## cotunnite-type thorium disulfide
r2SCAN results
volume: 23 Å³/atom
measured: volume 22.29 Å³/atom (diffraction)

## TaZrCN (space group R3m)
PET-MAD-S 1.6 (machine-learned potential) results
volume: 12 Å³/atom

## graphite (carbon) (space group P63/mmc)
r²SCAN+rVV10 results
volume: 9 Å³/atom
measured: volume 8.82 Å³/atom (diffraction)

## SnCSi6 (space group P-42m), (001) plane strained biaxially by -0.5%
GFN1-xTB (tight binding) results
volume: 20 Å³/atom

## Al2Cu (space group I4/mmm)
PBEsol results
volume: 14 Å³/atom
measured: Al2Cu (I4/mcm): volume 14.96 Å³/atom (diffraction)

## double perovskite Ba2CoWO6, (001) plane strained biaxially by -1.5%
PBEsol results
volume: 13 Å³/atom
measured: unstrained Ba2CoWO6 (Fm-3m): volume 13.30 Å³/atom (diffraction)

## LiMg14Hf (space group Amm2)
PBEsol results
volume: 22 Å³/atom

## ZrTiNb4Si12 (space group P2)
r2SCAN results
volume: 15 Å³/atom

## Sn2ZnO3 (space group P4/nmm), 1 GPa
r²SCAN+D3(BJ) results
volume: 16 Å³/atom

## FeCoPd2 (space group Fm-3m)
MACE-MPA-0 (machine-learned potential) results
volume: 14 Å³/atom

## NaMoO3 (space group Pm-3m)
PET-MAD-S 1.6 (machine-learned potential) results
volume: 12 Å³/atom

## YNiFeO4 (space group P-1)
PBE+U results
volume: 13 Å³/atom

## Ba2TiSnO6 (space group Pmm2), at 3 GPa
PBE results
volume: 14 Å³/atom

## ThSbTe (space group P4/nmm), (001) plane strained biaxially by +1.5%
PBEsol results
volume: 29 Å³/atom

## Ta6V3Fe3B2 (space group Imm2)
PBE results
volume: 14 Å³/atom

## RuIr (space group Pm-3m)
r²SCAN+rVV10 results
remark: doubtful
volume: 15 Å³/atom

## K2MnCoF6 (space group P4/mmm), uniaxial [100] strain of +0.8%
PET-OMat-S (machine-learned potential) results
remark: not the ground state
volume: 15 Å³/atom

## Ga4P2AsSb (space group Amm2), uniaxial [100] strain of +1.5%
SevenNet-0 (machine-learned potential) results
volume: 23 Å³/atom

## AlInGa2Sb4 (space group P222)
r2SCAN results
volume: 25 Å³/atom

## TiV (space group P-6m2)
PET-MAD-S 1.6 (machine-learned potential) results
volume: 16 Å³/atom

## BiRuO3 (space group R3c)
SevenNet-l3i5 (machine-learned potential) results
volume: 13 Å³/atom

## RbGeI3 (space group Pm-3m)
LDA results
volume: 38 Å³/atom
measured: volume 43.07 Å³/atom (diffraction)

## Zr4VC5 (space group R-3m), (0001) plane strained biaxially by +1.5%
PET-MAD-S 1.6 (machine-learned potential) results
volume: 13 Å³/atom

## spinel magnesium cobaltite, starting from the Fd-3m phase
r2SCAN results
volume: 9 Å³/atom

## W4Cu3 (space group Fmm2)
PET-OMat-S (machine-learned potential) results
volume: 15 Å³/atom

## Au4In7Sb (space group Amm2), at 1 GPa
LAK results
volume: 26 Å³/atom

## LiAgCO3 (space group P1), P1 ordered phase, 50% dissimilar pairs
PBEsol+D3 results
remark: doubtful: it relaxed to a cell whose proportions differ from the given one's by over 8%
volume: 11 Å³/atom

## Zr3O (space group R-3c)
SevenNet-l3i5 (machine-learned potential) results
volume: 18 Å³/atom
measured: volume 17.83 Å³/atom (diffraction)

## NaMgBO3 (space group C2/c), uniaxial [100] strain of +1%
CHGNet 0.3.0 (machine-learned potential) results
volume: 10 Å³/atom
measured: unstrained NaMgBO3 (C2/c): volume 10.02 Å³/atom (295 K, diffraction)

## PtNi2GeSi2 (space group Pmm2), 4 GPa
PBEsol results
volume: 13 Å³/atom

## AuAg9In2 (space group Cmmm), uniaxial [100] strain of +1.6%
optB88-vdW results
volume: 19 Å³/atom

## defect chalcopyrite cadmium thiogallate
PBE results
volume: 24 Å³/atom
measured: volume 22.37 Å³/atom (diffraction)